DFT results

[r2SCAN meta-GGA] Zn4AuLa5 (#123): hydrostatic bulk modulus = 53.2 GPa
[r2SCAN meta-GGA] In3La12Ca (#123): hydrostatic bulk modulus = 29.1 GPa
[r2SCAN meta-GGA] Sn6Ir4Sc (#121): hydrostatic bulk modulus = 140 GPa
[r2SCAN meta-GGA] SnMgCuS4 (#74): hydrostatic bulk modulus = 73.5 GPa
[r2SCAN meta-GGA] Y7La2 (#162): hydrostatic bulk modulus = 33.2 GPa
[r2SCAN+rVV10] C20H12FeN8Pd (#2): hydrostatic bulk modulus = 16.6 GPa
[r2SCAN meta-GGA] Ga2Pt4NiSc (#123): hydrostatic bulk modulus = 195 GPa
[r2SCAN meta-GGA] Nb3YBa4O12 (#229): hydrostatic bulk modulus = 153 GPa
[r2SCAN meta-GGA] Ti2Mg3O7 (#36): hydrostatic bulk modulus = 170 GPa
[r2SCAN meta-GGA] V5TiC4 (#12): hydrostatic bulk modulus = 232 GPa
[r2SCAN+rVV10] GaH2P3O10·2H2O (#13): hydrostatic bulk modulus = 32.0 GPa
[r2SCAN meta-GGA] TiZrO4 (#14): hydrostatic bulk modulus = 213 GPa; vs measured: TiZrO4 (columbite-type (alpha-PbO2), disordered cations, Pbcn): bulk modulus = 144 GPa (ceramic, 300 K, high-pressure x-ray diffraction)